rev-vdW-DF2 gives Ge2BiSb3Te8 [Pm, #6] (ε_biax = -0.8% in the (001) plane) an elastic strain energy of 1.001 meV atom⁻¹ and a mean in-plane normal stress in the tension-positive convention of -0.576 GPa. PBE+D3 predicts that Na3ClI2 [P-3m1, #164] has a harmonic mean of the directional hole effective masses of 0.818 mₑ. GGA-PBEsol predicts that Ga2NSb [P3m1] has a density ρ of 6.095 g cm⁻³, an average nearest-neighbor distance of 2.151 angstrom, a length of lattice vector a of 3.593 angstrom, a unit-cell parameter c of 6.708 angstrom and a mean distance d_avg of the 4 nearest atoms from the Sb site of 2.636 angstrom. DFT-LDA gives ordered MgS0.25Se0.5Te0.25 [Amm2, #38] a mean atomic volume of 26 Å3/atom. GGA-PBE predicts that Sr2ZrO4 (strontium zirconium oxide) [Pbam, #55] (ε_biax = -0.5% in the (010) plane) has a maximum first-shell bond length around strontium of 3.022 angstrom and a (010) out-of-plane strain of 0.536 %. PET-OMAD-S (machine-learned potential) gives Sc2SeTe2 [P-6m2] (-2% biaxial strain in the (0001) plane) an elastic strain energy of 11.36 meV atom⁻¹ and a mean in-plane normal stress in the tension-positive convention of -3.209 GPa. SevenNet-l3i5 (machine-learned potential) predicts that W2TiRuO8 (tungsten titanium ruthenium oxide) [P2/m, #10] (remark: doubtful: it relaxed to a cell whose proportions differ from the given one's by over 8%) has a mean atomic volume of 11 Å3/atom. r2SCAN meta-GGA predicts that phoenicochroite (CrPb2O5) (ε_[100] = +1.6%, uniaxial) has a static dielectric constant of 27. GGA-PBEsol gives Fe2CoMn intermetallic [P4/mmm, #123] (fixed Fe2CoPd cell) a mean density of states in a window of roughly ±0.2 eV centred on EF of 1.156 states/eV per atom, a Fermi-surface average of vF of 2.505 10⁵ m/s, a spin polarization near the Fermi level of 20.27 % and a maximum local spin moment of 2.703 μ_B. PBE+D3 predicts that a two-dimensional structure of ordered In0.75Ga0.25S (in-plane εxx = εyy = +1%) (remark: doubtful) has an electron affinity of 4.4 eV. RPBE gives Zn4S3Se [P3m1] a lowest zone-centre optic mode frequency (negative when imaginary) of 48.86 cm⁻¹. GGA-PBEsol gives AuZn2 intermetallic [Fm-3m, #225] a mean atomic volume of 18 Å3/atom. GGA-PBE predicts that ZnSnO2 (zinc tin oxide) [P4mm, #99] has a computed bandgap energy of 1.5 eV. GGA-PBEsol gives SrV2C2 [P4mm] (no spin) a computed bandgap energy of 0.0 eV. DFT-LDA gives Cu2CoSnSe4 (copper cobalt tin selenide) [Fmm2, #42] (ε_[001] = +1.5%, uniaxial) a computed bandgap energy of 0.0 eV. GGA-PBE predicts that Hf3TaFe8 intermetallic [P3m1, #156] has an E_f of -0.3 eV per atom. optB88-vdW predicts that V2W2CN3 [Pmm2, #25] (ε_biax = +2% in the (001) plane) has a mean atomic volume of 10 Å3/atom. MACE-MPA-0 (machine-learned potential) gives BaPt3O6 [Cmmm] a G_VRH of 50.18 GPa and a modulus of elasticity (Hill average) of 135.6 GPa. GGA-PBEsol predicts that ordered Hf1.5Zr1.5C2 [P3m1, #156] has a mean atomic volume of 15 Å3/atom. GFN1-xTB (tight binding) gives ordered Sn0.125Si0.875 [Pm, #6] (ε_biax = -0.5% in the (001) plane) a mean atomic volume of 23 Å3/atom. GGA-PBEsol gives ordered TiSi0.5Ge0.5 [Pmmm, #47] (ε_[100] = +0.8%, uniaxial) a length of lattice vector a of 3.655 angstrom, a lattice parameter b of 3.765 angstrom, a unit-cell parameter c of 4.321 angstrom, a density ρ of 5.486 g cm⁻³, an average nearest-neighbor distance of 2.624 angstrom and a shortest Ti–neighbor distance in the first coordination shell of 2.624 angstrom. PET-OMat-S (machine-learned potential) gives cubic ZnTe a mean atomic volume of 30 Å3/atom. In experiments on it, the volume is 28.22 Å³/atom (diffraction). DFT-LDA predicts that CuPt-ordered InP0.5As0.5 has a mean atomic volume of 26 Å3/atom. DFT-LDA gives LuGa2AlS6 (lutetium gallium aluminum sulfide) [R3, #146] a mean atomic volume of 19 Å3/atom.